{"compound": "AlNiFe2", "space_group": "F-43m, no. 216", "method": "r2SCAN", "magnetization M [μB/atom]": 1.27, "lab value": "saturation moment per atom = 1.115 μB (inverse Heusler, Hg2CuTi type, SQUID magnetometry)"}
{"compound": "CdGeP2 (cadmium germanium phosphide)", "space_group": "Pna21, no. 33", "method": "r2SCAN+D4", "formation energy from the elements [eV per atom]": -0.16, "lab value": "CdGeP2 (I-42d): formation enthalpy = -97.2 kJ/mol, or -0.252 eV/atom"}
{"compound": "B2 cesium iodide", "method": "PBE", "density [g/cc]": 4.25, "decomposition energy (negative if stable) [meV per atom]": 32, "atomisation energy per atom [eV per atom]": 2.55, "lab value": "density = 4.525 g/cm³ (single crystal, 298 K), cohesive energy = 2.67 eV per atom (bcc)"}
{"compound": "Cd2Li", "space_group": "I4/mmm, no. 139", "method": "r2SCAN", "density [g/cc]": 6.78, "decomposition energy (negative if stable) [meV per atom]": 13, "electronic density of states at the Fermi level N(EF) [per eV per atom]": 0.27}
{"compound": "ZnCN2 (zinc cyanamide)", "space_group": "R-3m, no. 166", "method": "HSE06", "calculated energy band gap [eV]": 3.41, "lab value": "ZnCN2 (I-42d): band gap = 4.32 eV (indirect gap)"}
{"compound": "LiCo2F6", "space_group": "C2/c", "method": "r2SCAN+U", "V/N [A^3/atom]": 10.4}
{"compound": "AlLi2NaF6", "space_group": "R3, no. 146", "method": "DD-r2SCANH", "calculated energy band gap [eV]": 14.64}
{"compound": "Ca2S2O7", "space_group": "P-1, no. 2", "method": "r2SCANh", "calculated Eg (direct) [eV]": 6.54, "density [g/cc]": 3.07, "decomposition energy (negative if stable) [meV per atom]": 59}
{"compound": "Mn2Pb5Na4Te9", "space_group": "I4/mmm, no. 139", "method": "r2SCAN", "V/N [A^3/atom]": 31.8}
{"compound": "Fe2O3", "space_group": "Pmma", "method": "r2SCAN+U", "formation energy from the elements [eV per atom]": -1.62, "lab value": "Fe2O3 (R-3c): formation enthalpy = -824.2 kJ/mol"}
{"compound": "ThS2O8", "space_group": "I-4m2, no. 119", "method": "DD-r2SCANH with spin-orbit coupling", "difference between the lowest direct and fundamental band gaps (E_dir − Eg) in DD-r2SCANH [eV]": 0.25}
{"compound": "Bi2PbO4", "space_group": "P-1, no. 2", "method": "r2SCAN+rVV10", "V/N [A^3/atom]": 18.9}
{"compound": "Tl2Cd3PoTe3", "space_group": "P21/m", "method": "r2SCAN+rVV10", "formation energy from the elements [eV per atom]": -0.37}
{"compound": "ordered Ba1.5Sr0.5NbMoO6", "space_group": "I-42d, no. 122", "method": "r2SCAN", "calculated energy band gap [eV]": 0.89}
{"compound": "Ta3Ba2RbO10", "space_group": "P4/mmm, no. 123", "method": "r2SCAN+rVV10", "K0 [GPa]": 108}
{"compound": "LiMnO2", "space_group": "P21/c", "method": "r2SCAN", "formation energy from the elements [eV per atom]": -2.20, "lab value": "LiMnO2 (Pmmn): formation enthalpy = -839.4 kJ/mol (powder, 300 K)"}